* In2SeS in Pmn21: PBE+D3 electron effective mass 0.31 electron masses
* rhombohedral N₈Si₃Zr₃ in R3: TPSS electron effective mass 1.04 electron masses
* cubic Dy₃Ga₂Ni₆ in Im-3m: DFT-PBE formation energy -0.56 eV per atom
* SiBr4 in P21/c, at 1 GPa: DFT-r2SCAN electron effective mass 0.66 electron masses
* trigonal Al₇GaN₈ in P3m1, (0001) biaxial strain, ε = -2.25%: mBJ electron effective mass 0.40 electron masses
* orthorhombic Co₃La₂ in Cmce, uniaxially strained by +2.4% along [001]: optB88-vdW density of states within about 0.2 eV of the Fermi level 0.895 states/eV per atom, spin polarisation near the Fermi level -28.62 %, largest spin moment on one atom 0.735 μB; vs experiment: unstrained Co3La2 (Cmce): ordered moment 0.35 μB (powder, for Co, neutron diffraction)
* WTaGe2Si2 in P4/mmm: DFT (LDA) (remark: doubtful: it includes the strain energy of another functional's geometry) formation energy -0.28 eV per atom
* tetragonal CCu₂Mn₆O in P4/mmm: DFT-PBE magnetic moment 1.84 μB per atom